| crystal | space group | case | expt. | functional | remark | result |
|---|---|---|---|---|---|---|
| rhombohedral V$_{3}$Te$_{4}$ | R$\bar{3}$ | - | - | HISS | doubtful | calculated lowest direct bandgap 0.668 eV |
| ZnIn2Se4 | P-42m | - | - | PET-OMat-S (machine-learned potential) | without LO-TO splitting | highest-frequency Γ mode without LO–TO splitting 202 cm-1 |
| LaCdIn5 | P4/mmm | - | - | HSE06 | - | calculated energy band gap 0.0 eV |
| tetragonal FeCo$_{2}$Al$_{3}$ | I4/mmm | - | - | PET-OMat-S (machine-learned potential) | - | K$_{0}$ 175 GPa |
| PbSi6C3Ge4 | Cm | - | - | MS1 | doubtful: it includes the strain energy of another functional's geometry | ΔE$_{f}$ 0.2 eV per atom |
| Nb5W4Ta | P4/mmm | - | - | PBEsol | - | lowest zone-center optical phonon frequency (negative if imaginary) 41.75 cm-1 |
| Pb2AlTaO6 | P4/mmm | - | - | LDA (VWN) | doubtful | conduction-band effective mass 0.41 m_0 |
| monoclinic TiPtS$_{2}$Te$_{2}$ | P2/m | - | - | rev-vdW-DF2 | - | average of the 4 shortest interatomic distances from the Ti site 2.442 angstrom |
| XA-type Fe$_{2}$CoSi | - | (001) in-plane biaxial strain of +1% | unstrained Fe2CoSi (F-43m): saturation moment per atom = 1.22 μB (polycrystal, 5 K, SQUID magnetometry at 5 T) | HSE12s | doubtful: the run may have ended in a false, metastable or unconverged electronic or spin state | net magnetic moment μ 1.8 Bohr magnetons per atom |
| rhombohedral FeCuP$_{2}$O$_{6}$ | R3 | - | - | PBEsol | - | volume per atom 14 Å³/atom |
| tetragonal nickel niobate | P4$_{2}$/mnm | - | - | TASK | - | largest single-site spin moment (m$_{max}$) 1.702 μB |
| rhombohedral Sr$_{3}$Cr$_{2}$O$_{8}$ | R$\bar{3}$m | +1.5% axial strain in the [0001] direction | unstrained Sr3Cr2O8 (R-3m): volume = 13.89 Å³/atom (diffraction) | PBEsol | - | volume per atom 14 Å³/atom |